First-principles data

NaHNb2O6 in R3, No. 146 by GGA-PBEsol → calculated minimum direct band gap 2.794 eV
C, sheet, +3% uniaxial strain along a shortest lattice vector, other dimensions held by GFN1-xTB (tight binding) → strain energy E_s 26.06 meV per atom, in-plane uniaxial stress (+ tensile, − compressive) 10.34 N/m
Al6SiGe in P-6m2 by GGA-PBE (remark: doubtful: the k-mesh, or the interpolation on it, may be too coarse) → N(E) within ~0.2 eV of E_F 0.459 states/eV per atom
TiVO4 in I41md, No. 109, ε_biax = +2.25% in the (001) plane by GGA-PBEsol → strain along the (001) plane normal -1.567 %
NiAs-type chromium arsenide by r²SCAN → magnetic moment 1.38 μ_B/atom [experiment: CrAs (zincblende, F-43m): saturation moment per atom = 1.5 μB (film, 300 K, epitaxial on GaAs(001), field in plane, SQUID magnetometry)]
Sc5AlN6 in P2/m by PET-MAD-S 1.6 (machine-learned potential) → volume per atom 10.8 Å³ per atom
CuAu-I ordered In0.5Ga0.5As in P-4m2, No. 115 by GGA-PBEsol (remark: doubtful: the k-mesh, or the interpolation on it, may be too coarse) → isotropic shear modulus μ (Hill approximation) 30.07 GPa, VRH Young's modulus 78.31 GPa, single-crystal elastic constant C11 108.1 GPa, single-crystal elastic constant C12 40.30 GPa, ν (Hill average) 0.302, H_V (empirical estimate) 4.541 GPa
TlCl in Cmcm, -0.5% biaxial strain in the (100) plane by GGA-PBEsol → volume per atom 28.9 Å³ per atom [experiment: unstrained TlCl (Pm-3m): volume = 29.68 Å³/atom (diffraction)]
Ba3ZrHf2O9 in P-3m1 by MACE-MPA-0 (machine-learned potential) → K_0 156 GPa
Pb2TiHfO6 in I4mm by GGA-PBEsol → mass density 9.342 g cm⁻³, average distance from each atom to its closest neighbor 2.059 Å, lattice constant a 5.656 Å, lattice constant c 8.186 Å, average Hf-site bond length (6 nearest neighbors) 2.076 Å
HfZr2NbO8 in I-4, -3% uniaxial strain along [001], other dimensions held by GGA-PBE (remark: doubtful) → N(E) within ~0.4 eV of E_F 0.327 states/eV per atom
2H-elemental silver, ε_biax = -1.5% in the (0001) plane by GGA-PBEsol → calculated energy gap 0.00 eV [experiment: unstrained Ag (Fm-3m): band gap = 0 eV (a metal, no gap)]
In3GaTe2Se2 in P3m1, +1.5% biaxial strain in the (0001) plane, other dimensions held by HSE → calculated minimum direct band gap 0.656 eV
Fe2PtPd in I4/mmm, No. 139 by GGA-PBE → volume per atom 14.1 Å³ per atom
SiC in P63/mmc by LDA → E_form 0.46 eV per atom [experiment: SiC (phase not stated): formation enthalpy = -66.2 kJ/mol (298 K)]
HfTiN in Cmmm, No. 65, uniaxial [100] strain of -0.5% by r²SCAN → lattice constant a 6.986 Å, unit cell dimension b 7.507 Å, lattice constant c 3.144 Å, mass density 9.681 g cm⁻³, average distance from each atom to its closest neighbor 2.129 Å, minimum first-shell distance around N 2.098 Å
LaGa2 in P6/mmm, No. 191 by MACE-MPA-0 (machine-learned potential) → K_0 63 GPa
fluorite-type cobalt disilicide by GGA-PBE → N(E) within ~0.2 eV of E_F 0.356 states/eV per atom, average Fermi velocity 7.241 10⁵ m/s, energy difference ΔE with respect to the Cmce phase -16.25 meV per atom
chalcopyrite lithium aluminum telluride, with the lattice vectors of LiGaTe2 by PET-OMat-S+D3(BJ) (machine-learned potential) (remark: without LO-TO splitting) → maximum zone-center phonon frequency (no LO-TO splitting) 355 cm-1
Ga3NAs2 in P3m1 by WC+SOC → calculated energy gap 0.00 eV
Hf5CN4 in R-3m, No. 166, ε_biax = -1.5% in the (0001) plane by GGA-PBE → lattice constant a 3.176 Å, lattice constant c 39.94 Å, mass density 13.71 g cm⁻³, average distance from each atom to its closest neighbor 2.255 Å, minimum first-shell distance around Hf 2.250 Å, first-shell Hf bond distance (max.) 2.304 Å
Pt3NiV2Si2 in Pm by GGA-PBE → mean first-shell distance at the V site 2.689 Å
Mo4SSe6Te in Pm, +4.5% uniaxial strain along [010], other dimensions held by HSE06@PBE → calculated energy gap 1.03 eV
tantala in Cmmm, No. 65, +1.6% equibiaxial strain in (001), other strain components zero by PET-OMAD-S (machine-learned potential) → strain energy E_s 11.93 meV per atom, mean biaxial stress (tension positive) 8.335 GPa